With r2SCAN, we obtain for FeB (space group #63) a volume per atom of 8.1 Å^3/atom. As measured, FeB (Pnma) has a volume of 8.23 Å³/atom (300 K, diffraction).